a (110)-oriented cubic GaP surface (5.8-Å-thick slab) was studied in PBE, where its ionization potential (IP) equals 5.44 eV. Experiment gives the (110) surface of GaP (F-43m) an ionisation energy of 6.01 eV ((110) face).

L11 NiCu was studied in RPBE, where its average Fermi velocity equals 3.584 10⁵ m/s and its highest spin magnetic moment among all atomic sites equals 0.157 μB.

Within PBEsol, Li4H3O3Cl in P21/m is found to have a formation enthalpy of -1.70 eV atom⁻¹.

Within PBEsol, a (112̄0)-oriented YLuAsBi surface in R3m (8.4-Å-thick slab) (remark: doubtful: it includes the strain energy of another functional's geometry) is found to have a surface energy σ of 1.17 J/m².

a (110)-oriented intermetallic Fe₂CoPd surface in P4/mmm (3.8-Å-thick slab) was studied in EAM (force field), where its surface energy σ equals 1.76 J/m².

A slab cut parallel to the (101̄0) plane of La (about 10 Å thick, with scandium in place of the outermost lanthanum) was studied in r2SCAN+rVV10, where its density of states N(E) averaged over approximately E_F ± 0.2 eV equals 1.894 states/eV per atom.

Within MACE-MPA-0 (machine-learned potential), the neutral Br vacancy in ordered KBr₀.₅Cl₀.₅ in P4/mmm (pure-element reservoirs, 32-atom supercell) is found to have a formation energy E_f of 2.96 eV.

Within PBEsol, an atomically thin sheet of ZrSnS₄ (zirconium tin sulfide) in P2/m (layer count 1) (remark: doubtful: the gap is so narrow that the bands may be crossed or inverted) is found to have a theoretical energy gap of 0.11 eV.

Within LDA, a (101̄0) slab of Ta₅NbN₆ (tantalum niobium nitride) in P6̄2m (9.0-Å-thick slab) is found to have a density of states N(E) averaged over approximately E_F ± 0.2 eV of 0.483 states/eV per atom.

Neutral interstitial S in ZnCd₂SSe₂ in Cm (30-site supercell) was studied in PBE0@PBE, where its theoretical widest gap in the density of states around E_F equals 2.265 eV and its theoretical energy gap between occupied and unoccupied states equals 2.265 eV.

intermetallic NbRu₂Al in P4/mmm was studied in PBE (remark: without LO-TO splitting), where its highest optical phonon frequency at Γ equals 360 cm-1.

Within PBEsol, a (010)-oriented SnGe₂C₃ surface in Imm2 (20.0 Å slab, dangling bonds saturated with H) is found to have a theoretical E_g^dir of 1.494 eV.

Within PBEsol, a (112̄0)-oriented wurtzite GaAs surface in P6₃mc (4.0-Å-thick slab) is found to have a surface energy σ of 0.53 J/m². When GaAs (F-43m) is measured, the surface energy is 0.73 J/m² (single crystal, (110) face, indentation bend fracture).

Within PBE, a (0001)-oriented α-Ti surface (16.2-Å-thick slab) is found to have a density of states N(E) averaged over approximately E_F ± 0.2 eV of 1.437 states/eV per atom.

Within PBEsol, a neutral O vacancy (next to 1 Ga and 3 Zn) in InGaZnO4 in R3m (28-atom cell) is found to have a mean outward NN displacement Δr around the defect of -0.107 angstrom and a largest atomic shift in the host crystal of 0.198 angstrom.

Within PBE, a (112̄0)-oriented rhombohedral Bi surface (6.9-Å-thick slab) is found to have a theoretical E_g^dir of 0.417 eV. In experiments on bulk Bi (R-3m), the smallest direct gap is 0.01 eV (semimetal, gap at L point, approximate).

Within vdW-DF-C09, HfMoN₂ (hafnium molybdenum nitride) in P6̄m2 is found to have a theoretical energy gap of 0.00 eV.

Within PBEsol, N-site O (next to 6 Nb) in TaNb₃C₂N₂ in Pmm2 (25% O doping) is found to have a density of states N(E) averaged over approximately E_F ± 0.4 eV of 0.452 states/eV per atom.

Within HSE06@PBE, an atomically thin sheet of Bi₂Te₂Se in R3̄m (2 ML) is found to have a theoretical energy gap of 0.76 eV. In the lab, bulk Bi2Te2Se (kawazulite, rhombohedral tetradymite-type, R-3m) shows a band gap of 0.3 eV (single crystal, 295 K, infrared reflectance with Kramers-Kronig analysis).

Within HSEsol, hexagonal MoSi₂ is found to have a theoretical widest gap in the density of states around E_F of 0.545 eV and a theoretical energy gap between occupied and unoccupied states of 0.545 eV.

Within MACE-MPA-0 (machine-learned potential), the (11-20) surface of CoAgCu in P3m1 (6.6 Å film) (remark: not the ground state) is found to have a surface energy σ of 1.08 J/m².

A neutral Li-on-Ta antisite in ferroelectric LiTaO3 in R3c (40-atom cell, from the pure elements) was studied in PET-OMat-S+D3(BJ) (machine-learned potential), where its formation energy E_f equals 12.47 eV.

Within PBEsol, TiCo₂InN (titanium cobalt indium nitride) in P4/mmm is found to have a D_calc of 8.095 g/cm^3, an avg. NN distance r_NN of 2.117 angstrom, a mean Ti–neighbor distance (2 nearest neighbors) of 1.994 angstrom and a mean Co–neighbor distance (2 nearest neighbors) of 1.946 angstrom.

Within PBE, O-site P (site 4 of 8) in HfZrTi₂O₈ (hafnium zirconium titanium oxide) in Pmm2 (substituted fraction x = 1/16) is found to have a net spin magnetic moment per cell of 1 μB and a highest spin magnetic moment among all atomic sites of 0.453 μB.